Simulation summary

ordered BaMgSe₀.₅S₁.₅ (Pmm2) (uniaxial strain ε = +2% along [001]) was studied in r2SCAN+D3(BJ)-ATM, where its min. optical phonon freq. at Γ (imag. as negative) equals 48.77 cm^-1, its orientationally averaged electronic relative permittivity εr,∞ equals 4.724 and its direction-averaged n(0) equals 2.173. 2H-WS2 (P63/mmc) (-3% uniaxial strain along [1-100]) was studied in rev-vdW-DF2, where its min. optical phonon freq. at Γ (imag. as negative) equals 25.36 cm^-1, its mean phonon thermal conductivity κph at a temperature of 300 K equals 122.7 W/(m·K), its κ_lat ⊥ c at room temperature equals 182.7 W/(m·K), its κL along the c axis at room temperature equals 2.855 W/(m·K) and its average lattice thermal conductivity of the isotopically pure crystal at room temperature equals 163.2 W/(m·K). Experimentally, unstrained WS2 (P63/mmc) has a thermal conductivity of 53 W/(m K) (bilayer), a thermal conductivity of 124 W/(m K) (in the basal plane, 295 K) and a thermal conductivity of 2.9 W/(m K) (along c, 295 K, frequency-domain thermoreflectance). baddeleyite-type NbNO (P21/c) (+1.5% biaxial strain in the (010) plane) was studied in r2SCAN+D3(BJ), where its static dielectric constant ε0 equals 29. Within GGA-PBEsol, TiAuInGa (Pmmm) is found to have an average volume per atom of 17 Å³ per atom. B1 Ba1 Br1 O3 Pb1 (P3) ((0001) biaxial strain, ε = -2.4%) was studied in r2SCAN-L, where its energy relative to the unstrained structure equals 7.404 meV per atom and its half-trace of the in-plane stress tensor (compression negative) equals -1.984 GPa. LiAgB2Se4 (I-4) was studied in GGA-PBEsol (remark: without LO-TO splitting), where its maximum zone-center phonon frequency (no LO-TO splitting) equals 597 cm^-1. BeCd2ZnS4 (R3m) (+2.4% uniaxial strain along [11-20], other dimensions held) was studied in GGA-PBEsol, where its min. optical phonon freq. at Γ (imag. as negative) equals 35.80 cm^-1, its orientationally averaged electronic relative permittivity εr,∞ equals 6.076 and its direction-averaged n(0) equals 2.465. Cu2ZnSnSe4 (I-42m) was studied in PET-OMAD-S (machine-learned potential), where its min. optical phonon freq. at Γ (imag. as negative) equals 58.90 cm^-1.